Simulation summary

Calculations on trigonal Sc$_2$InN$_3$ in #164 with PBE yield a hole mass (harmonic mean over directions) of 0.409 m_e. With PBE, we obtain for orthorhombic Si$_2$GeO$_6$ in #21 (+1% isotropic strain within the (001) plane) a volume of 15.0 Å³ per atom. Calculations on tetragonal Pb2CuTeO6 in I4/m with r2SCAN+rVV10 yield a volume of 12.8 Å³ per atom. With PBEsol, we obtain for monoclinic Ga$_3$Al$_2$P$_4$As in #8 (+3% axial strain in the [001] direction) (remark: doubtful) a mean electron mass of 0.35 electron masses. Calculations on hexagonal TiSiC$_2$ in #186 with PBEsol yield a volume of 11.6 Å³ per atom. With PBEsol, we obtain for NbW2TaSi5 in Cm a density of states within about 0.2 eV of the Fermi level of 0.395 states/eV per atom. Calculations on BiSbSe2Te in R3m with LDA (remark: without LO-TO splitting) yield a top optical phonon of 181 cm⁻¹. Experiment gives it a highest zone-centre phonon of 186.6 cm⁻¹ (5 K, polarised Raman scattering). Calculations on BaSrTa2O6 in P4/mmm with PBE yield an energy of formation of -2.89 eV per atom. Calculations on hexagonal PbSnAs$_2$ in #187 with LDA yield a mean Fermi velocity of 7.017 10⁵ m/s. With PBE+D3, we obtain for InGaNAs in R3m (+3.38% shear strain between [0001] and [1-100]) a calculated band gap of 0.00 eV. With PBEsol, we obtain for monoclinic ScGaAl$_2$O$_6$ in #8 (constrained to the GdGaAl$_2$O$_6$ lattice) a mean distance to the nearest neighbour of 1.861 Å and a mean distance from the Sc site to its 6 nearest neighbours of 2.153 Å. With PBE, we obtain for hexagonal V$_4$InC$_3$ in #194 (+4.5% (0001) biaxial strain, out-of-plane dimension fixed) a density of states within about 0.4 eV of the Fermi level of 0.705 states/eV per atom, an energy relative to the unstrained cell of 64.77 meV/atom and a mean in-plane stress, positive in tension of 18.10 GPa. With MACE-MPA-0+D3(BJ) (machine-learned potential), we obtain for cubic TiGeO$_4$ in #216 a lowest optical phonon at the zone centre (negative if imaginary) of -86.54 cm⁻¹. With GLLB-SC, we obtain for rhombohedral Ca$_2$PI in #166 (+2.4% uniaxial deformation along [11$\bar{2}$0], cell otherwise fixed) a hole mass (harmonic mean over directions) of 0.851 m_e. With PBEsol, we obtain for tetragonal FeSb$_2$ in #140 (-0.5% axial strain in the [001] direction) a volume of 18.6 Å³ per atom. Experimentally, unstrained FeSb2 (Pnnm) has a volume of 20.94 Å³/atom (diffraction). With PBE, we obtain for h-ScN in P63/mmc an elastic Debye temperature of 615.0 K. Measurements on ScN (Fm-3m) find a Debye temperature of 721 K. Calculations on monoclinic Ba$_2$SrTi$_3$O$_9$ in #6 (+0.8% isotropic strain within the (001) plane) with PBE (remark: doubtful) yield a hole mass (harmonic mean over directions) of 1.264 m_e. With HSE03, we obtain for orthorhombic CuInSn$_2$O$_6$ in #25 (-2.4% axial strain in the [001] direction) a calculated band gap of 0.00 eV. Calculations on monoclinic InB$_5$N$_6$ in #8 with LAK (remark: doubtful) yield a hole mass (harmonic mean over directions) of 1.162 m_e. Calculations on Ru2RhAl3 in P-3m1 with PBE yield a volume of 13.5 Å³ per atom. Calculations on hexagonal Hg$_3$AsSe$_4$I in #186 ([1$\bar{1}$00], [11$\bar{2}$0] shear strain component = +3.38%) with PBE+D3(BJ) yield an energy relative to the unstrained cell of 1.951 meV/atom and a shear stress of 0.649 GPa. Calculations on beta-tin Si (+1.5% axial strain in the [110] direction) with PBE (remark: without LO-TO splitting) yield a top optical phonon of 320 cm⁻¹. In the lab, unstrained Si (diamond cubic, Fd-3m) shows a highest zone-centre phonon of 520 cm⁻¹ (single crystal, micro-Raman). With PBEsol, we obtain for YScTa2O8 in P2 (+0.8% uniaxial strain along [010]) a lattice constant a of 4.944 Å, a lattice constant b of 5.696 Å, a lattice constant c of 5.176 Å, a density of 7.117 g/cm³, a mean distance to the nearest neighbour of 1.966 Å and a shortest distance from Y to its first shell of neighbours of 2.184 Å. With PBE, we obtain for cubic BaTaO$_3$ in #221 (remark: without LO-TO splitting) a top optical phonon of 536 cm⁻¹. With SevenNet-0 (machine-learned potential), we obtain for TiNiGe2 in Pmn21 (-1.5% uniaxial strain along [100]) (remark: doubtful: it relaxed to a cell whose proportions differ from the given one's by over 8%) a volume of 14.8 Å³ per atom. Calculations on orthorhombic Ni$_3$GeSi in #63 ([001], [100] shear strain component = +4.5%) with LDA yield a density of states within about 0.2 eV of the Fermi level of 0.404 states/eV per atom. With PBEsol, we obtain for tetragonal YSc$_2$InN$_4$ in #119 (+1.5% isotropic strain within the (001) plane) a strain normal to the (001) plane of -0.945 %. Calculations on tetragonal Mo$_3$Al$_5$ in #123 ([110], [001] shear strain component = +4.5%) with LAK yield a density of states within about 0.2 eV of the Fermi level of 0.565 states/eV per atom, an energy relative to the unstrained cell of 8.434 meV/atom and a shear stress of 3.884 GPa. With PBE, we obtain for zinc-blende BP in #216 (+3% uniaxial deformation along [111], cell otherwise fixed) a lowest optical phonon at the zone centre (negative if imaginary) of 751.8 cm⁻¹. Calculations on tetragonal HfZr$_7$N$_8$ in #139 with PBE yield a volume of 12.1 Å³ per atom. With PBEsol, we obtain for AlCu in P63/mmc a density of states within about 0.2 eV of the Fermi level of 0.434 states/eV per atom and a mean Fermi velocity of 9.642 10⁵ m/s. With PBEsol, we obtain for ZrTi3Si3Ge in Pm (-0.75% biaxial strain in the (010) plane) a longest distance from Si to its first shell of neighbours of 2.821 Å and a strain normal to the (010) plane of 0.566 %.